First-principles data

[PBEsol+D3(BJ)] InGaP₂ (P3m1), -1% [0001] uniaxial strain: strain energy per atom = 1.039 meV/atom, stress along the uniaxial loading direction (positive for tension) = -1.474 GPa
[GFN1-xTB (tight binding)] TiWS₃Se (P3m1): arithmetic mean of the Voigt and Reuss shear moduli = 22.36 GPa, Hill-averaged Young's modulus = 59.18 GPa, C11 = 149.9 GPa, C12 = 43.06 GPa, C13 = 18.27 GPa, C33 = 77.99 GPa
[GGA-PBEsol] MgSnO2 (P-6m2), on the lattice of MgZnO2: theoretical electronic band gap = 0.00 eV
[r²SCAN] RbZn₂BO₃Cl₂ (R32): volume per atom = 21.7 Å³ per atom
[GGA-PBE] MoWS₄ (P2₁/c), P = 5 GPa (remark: doubtful): total magnetic moment per atom = 0.21 μB/atom
[GGA-PBEsol] La2O2Se (P-3m1): hole conductivity effective mass (directional harmonic mean) = 0.953 m_e
[PET-OMat-S (machine-learned potential)] wurtzite MgTe (P63mc), -0.5% biaxial strain in the (0001) plane: volume per atom = 34.3 Å³ per atom [observed: unstrained MgTe (P63mc): volume 32.42 Å³/atom (diffraction)]
[PBE+U] BeGd₃CrS₇ (P6₃): E_form = -1.87 eV/atom